DFT results

vdW-DF2 run on Sr(NO3)2 (strontium nitrate) (Pa-3, cubic) finished: V/N = 13.7 Å^3/atom [expt.: volume 13.23 Å³/atom (diffraction)]